Task: estimate the Tersoff (force field) result for zincblende GaN (#216).
Answer: volume per atom 11 Å3/atom
Experiment gives GaN (P63mc) a volume of 11.52 Å³/atom (diffraction).

Q: What does DFT-PBE give for Fe3Pt6Ni2Ag (#12)?
A: The volume per atom is 14 Å3/atom.

Q: What does DFT-PBE give for NiAgAl2 (#160)?
A: The unit cell dimension a is 2.853 Å, the c lattice constant is 25.66 Å, the density is 6.073 g/cm³, the mean nearest-neighbor separation is 2.598 Å and the closest atom–atom distance is 2.424 Å.

Q: What does PBE+D3(BJ) give for a Sn-on-Bi substitution in BiSbS2I2 (#26) (1 of 4 replaced)?
A: The substitution energy is 0.5 eV.

Q: What does HSE06@PBE give for Si3Ge (010) (#44) (slab thickness 19.3 Å, H-passivated)?
A: The calculated direct gap Eg,dir is 1.201 eV.

Task: estimate the DFT (LDA) result for a neutral vacancy on the Al sublattice (next to 3 As and 1 P) in Al2PAs (#160) (52-atom host supercell, chemical potentials taken from the elemental phases).
Answer: ΔEf 4.3 eV

Task: estimate the DFT-PBE result for Sc4InN5 (100) (#12) (18.4 Å thin film).
Answer: work function φ 3.0 eV

Task: estimate the DFT-r2SCAN result for W substituting for Re (site 3 of 3) in Re7B3 (P63mc) (7.14% W).
Answer: density of states N(E) averaged over approximately EF ± 0.4 eV 0.487 states/eV per atom